Calculated properties

Within r2SCAN, BaLaFeTiO6 (I-4) (remark: not the ground state) is found to have a maximum local spin moment of 4.085 Bohr magnetons and a median energy of optical transitions of 6.398 eV.
C14H24N2NiO15P4 (C2/c) (at 1 GPa) was studied in rVV10, where its average volume per atom equals 9.0 Å3/atom. In experiments on C14H24N2NiO15P4 (C2/c) at ambient pressure, the volume is 9.56 Å³/atom (293 K, diffraction).
Within LDA, CmPt2 (Fd-3m) is found to have a net spin moment of 2.30 μB/atom.
Cs2SiAsP (Ima2) was studied in PBEsol, where its m_e* equals 0.54 m₀.
InGa2NAsP (Pm) (Pm order with 56% unlike pairs) was studied in r2SCAN, where its E_rel (reference: Pm ordering, 67% unlike pairs) equals -0.971 meV atom⁻¹.
intermetallic MnCo (Pm-3m) was studied in PBEsol, where its net spin moment equals 2.00 μB/atom.
C5H3BrN2O2 (P1) (P = 4 GPa) was studied in rVV10, where its median energy of optical transitions equals 5.441 eV.
Hf2SnV2Se10 (P-3m1) was studied in LDA, where its orbital moment m_orb of the most strongly magnetic element equals -0.012 Bohr magnetons and its Poisson's ratio ν_H in the Hill approximation equals 0.242.
hexagonal perovskite BaNiO3 (-2% equibiaxial strain in (0001)) was studied in MACE-MPA-0 (machine-learned potential), where its average volume per atom equals 13.2 Å3/atom. Experimentally, unstrained BaNiO3 (P63/mmc) has a volume of 13.20 Å³/atom (diffraction).
intermetallic UPb2 (Cmmm) was studied in r2SCAN+SOC, where its D(E) averaged from about 0.2 eV below to about 0.2 eV above E_F equals 0.663 states/eV per atom, its maximum local spin moment equals 2.600 Bohr magnetons and its maximum on-site orbital magnetic moment (absolute value) equals 1.474 Bohr magnetons.
Within rev-vdW-DF2, the indium aluminum antimonide InAlSb2 (R3m) (+2% equibiaxial strain in (0001)) is found to have a minimum optical phonon frequency ω_min at the Γ point (imaginary modes negative) of 35.94 cm-1.
intermetallic WCo7 (Fm-3m) was studied in PBEsol+DMFT, where its largest persistent d-electron local moment in the paramagnet equals 0.802 Bohr magnetons, its largest instantaneous d-shell magnetic moment equals 1.639 Bohr magnetons and its quasiparticle mass enhancement equals 1.818.
intermetallic Ti3V2Co3 (Immm) was studied in r2SCAN, where its D(E) averaged from about 0.2 eV below to about 0.2 eV above E_F equals 0.603 states/eV per atom, its spin polarization around the Fermi energy equals 44.73 % and its maximum local spin moment equals 1.345 Bohr magnetons.
intermetallic MgRh6Pt (C2/m) (P = 5 GPa) was studied in rMS-RPBEl, where its D(E) averaged from about 0.2 eV below to about 0.2 eV above E_F equals 1.062 states/eV per atom.
Within r2SCAN, the cesium indium bismuth iodide Cs2InBiI6 (R3) is found to have a calculated E_gap of 0.57 eV.
La2Co2PbGe3Si2 (C2) was studied in HSE06, where its calculated E_gap equals 0.00 eV.